First-principles data

Task: estimate the HSE06 result for Au3Ag7 (C2/m).
Answer: volume 18 Å³/atom

Task: estimate the optPBE-vdW result for Li2RuBr6 (R-3).
Answer: volume 26 Å³/atom

Task: estimate the MS2 result for Zr2Co2Li (Immm) (uniaxially strained by -2% along [010]).
Answer: volume 15 Å³/atom

Task: estimate the r²SCAN+rVV10 result for PbHgTe2 (Amm2).
Answer: volume 32 Å³/atom

Q: What does PBEsol give for Ca2SnO4 (Pbam)?
A: The volume is 13 Å³/atom.
Experimentally, it has a volume of 13.02 Å³/atom (diffraction).

Task: estimate the r²SCAN+D3(BJ)-ATM result for In3Al2Ga2Sb2As5 (Cm).
Answer: volume 26 Å³/atom

Q: What does PET-OMAD-S (machine-learned potential) give for Sc2Ti6AsP3 (Amm2)?
A: The volume is 15 Å³/atom.

Q: What does PBEsol give for BaAg2IrF8 (P2/m) (+4.5% isotropic strain within the (100) plane)?
A: The volume is 16 Å³/atom.